First-principles data

| Formula | Space group | System | Theory | Result | experiment |
|---|---|---|---|---|---|
| LaNaO₂ | R-3m, #166 | - | GGA-PBEsol | theoretical density 5.065 g/cc; mean NN distance 2.472 Å; lattice constant a 3.645 Å; c 16.57 Å; average distance from the La site to its 6 nearest neighbors 2.422 Å | - |
| Cu3Au-type PtNi₃ | - | under biaxial strain of +1.5% in the (001) plane | GGA-PBE | theoretical density 12.48 g/cc; mean NN distance 2.581 Å; shortest Ni–neighbor distance in the first coordination shell 2.581 Å; first-shell Ni bond distance (max.) 2.623 Å; perpendicular strain ε⊥ along the (001) normal -1.730 % | - |
| Zn₄SnSSe₄ | C2/m, #12 | - | GGA-PBEsol | theoretical density 6.236 g/cc; mean NN distance 2.579 Å; lattice constant a 12.54 Å; b-axis lattice constant 3.793 Å; c 9.371 Å; lattice parameter β (conventional cell) 119.6 degrees | - |
| Ti3Si3N8 | Pm | - | GGA-PBE | theoretical density 3.271 g/cc; mean NN distance 1.792 Å; lattice constant a 7.966 Å; b-axis lattice constant 3.056 Å; c 8.084 Å; lattice parameter β (conventional cell) 118.7 degrees | - |
| AlBNAs | Pmm2, #25 | - | GGA-PBEsol | theoretical density 4.337 g/cc; mean NN distance 1.816 Å; lattice constant a 2.715 Å; b-axis lattice constant 3.571 Å; c 5.003 Å; average distance from the Al site to its 2 nearest neighbors 1.954 Å | - |
| Na₂H₂SbBr | Pm, #6 | - | GGA-PBE | theoretical density 3.053 g/cc; mean NN distance 2.250 Å; lattice constant a 4.770 Å; b-axis lattice constant 4.080 Å; c 7.062 Å; lattice parameter β (conventional cell) 98.96 degrees | - |
| Ge₂NI | Pmn2₁, #31 | - | rev-vdW-DF2 | theoretical density 5.511 g/cc; mean NN distance 2.209 Å; lattice constant a 3.637 Å; b-axis lattice constant 11.29 Å; c 4.201 Å; average distance from the I site to its 2 nearest neighbors 2.853 Å | - |
| ordered Ti₀.₅Hf₀.₅C | P4/mmm, #123 | - | GGA-PBE | theoretical density 9.060 g/cc; mean NN distance 2.250 Å; lattice constant a 3.193 Å; c 4.500 Å; average distance from the Hf site to its 6 nearest neighbors 2.255 Å | - |
| Li2NbSe2 | Fmm2 | - | r2SCAN meta-GGA | theoretical density 4.255 g/cc; mean NN distance 2.547 Å; lattice constant a 8.266 Å; b-axis lattice constant 8.543 Å; c 11.70 Å | - |
| VPbNAs | P3m1, #156 | - | GGA-PBE | theoretical density 7.543 g/cc; mean NN distance 2.262 Å; lattice constant a 3.263 Å; c 8.286 Å; average distance from the V site to its 3 nearest neighbors 1.905 Å | - |
| wurtzite-stannite SnZnCu₂S₄ | - | - | GGA-PBEsol | theoretical density 4.680 g/cc; mean NN distance 2.300 Å; lattice constant a 7.569 Å; b-axis lattice constant 6.573 Å; c 6.268 Å; shortest interatomic distance involving Sn 2.431 Å | SnZnCu2S4 (kesterite, I-4): density 4.547 g/cm³ (powder, X-ray density, X-ray diffraction) |
| Fe₂NiSr₃O₆ | P4/mmm, #123 | - | GGA-PBE | theoretical density 5.381 g/cc; mean NN distance 2.117 Å; lattice constant a 3.910 Å; c 10.68 Å; average distance from the Ni site to its 4 nearest neighbors 1.955 Å | - |
| Cu₆VZr | Pmm2, #25 | - | GGA-PBE | theoretical density 8.049 g/cc; mean NN distance 2.558 Å; lattice constant a 4.292 Å; b-axis lattice constant 5.714 Å; c 4.403 Å; average distance from the V site to its 12 nearest neighbors 2.630 Å | - |
| FeLiAs | P4/nmm, #129 | - | GGA-PBE | theoretical density 5.230 g/cc; mean NN distance 2.498 Å; lattice constant a 3.699 Å; c 6.391 Å; average distance from the Fe site to its 12 nearest neighbors 2.621 Å | a = 3.776, c = 6.357 Å (single crystal, 300 K, single-crystal X-ray diffraction) |
| H₂TeO₄ | P2₁2₁2₁, #19 | - | r2SCAN+D3(BJ) | theoretical density 4.194 g/cc; mean NN distance 1.325 Å; lattice constant a 4.646 Å; b-axis lattice constant 7.692 Å; c 8.580 Å; average distance from the Te site to its 4 nearest neighbors 1.861 Å | - |
| MgC₂ | C2/c, #15 | - | GGA-PBEsol | theoretical density 2.244 g/cc; mean NN distance 1.598 Å; lattice constant a 5.900 Å; b-axis lattice constant 3.686 Å; c 7.088 Å; lattice parameter β (conventional cell) 111.9 degrees | MgC2 (tetragonal, P42/mnm): density 2.1 g/cm³ |
| In₂Sc₂YN₅ | R3m, #160 | - | r2SCAN meta-GGA | theoretical density 6.318 g/cc; mean NN distance 2.309 Å; lattice constant a 3.300 Å; c 39.99 Å; average distance from the In site to its 6 nearest neighbors 2.335 Å | - |
| Y2Mg3Cd5 | Amm2 | - | r2SCAN meta-GGA | theoretical density 5.571 g/cc; mean NN distance 2.845 Å; lattice constant a 6.284 Å; b-axis lattice constant 7.024 Å; c 10.98 Å; average distance from the Y site to its 17 nearest neighbors 3.620 Å | - |
| InAg | Imma, #74 | - | r2SCAN meta-GGA | theoretical density 8.812 g/cc; mean NN distance 2.839 Å; lattice constant a 7.083 Å; b-axis lattice constant 8.345 Å; c 5.679 Å | - |
| PdRuGe | P4/nmm, #129 | - | GGA-PBEsol | theoretical density 10.31 g/cc; mean NN distance 2.453 Å; lattice constant a 3.802 Å; c 6.238 Å; average distance from the Ru site to its 12 nearest neighbors 2.695 Å | - |
| HfVCN | P4/mmm, #123 | - | GGA-PBE | theoretical density 9.859 g/cc; mean NN distance 2.159 Å; lattice constant a 3.157 Å; c 4.318 Å; average distance from the V site to its 6 nearest neighbors 2.208 Å | - |
| L12 TiZn3 | Pm-3m | - | GGA-PBEsol | theoretical density 7.077 g/cc; mean NN distance 2.725 Å; lattice constant a 3.854 Å; average distance from the Ti site to its 12 nearest neighbors 2.725 Å | a = 3.958 Å (L1_2 (AuCu3 type)) |
| NaY2CuS4 | Cmcm | - | GGA-PBEsol | theoretical density 3.900 g/cc; mean NN distance 2.530 Å; lattice constant a 3.854 Å; b-axis lattice constant 12.88 Å; c 13.47 Å; average distance from the Na site to its 6 nearest neighbors 2.997 Å | - |
| AlNO₄ | P6₃mc, #186 | - | GGA-PBE | theoretical density 1.932 g/cc; mean NN distance 1.414 Å; lattice constant a 5.042 Å; c 8.199 Å; average distance from the N site to its 4 nearest neighbors 1.351 Å | - |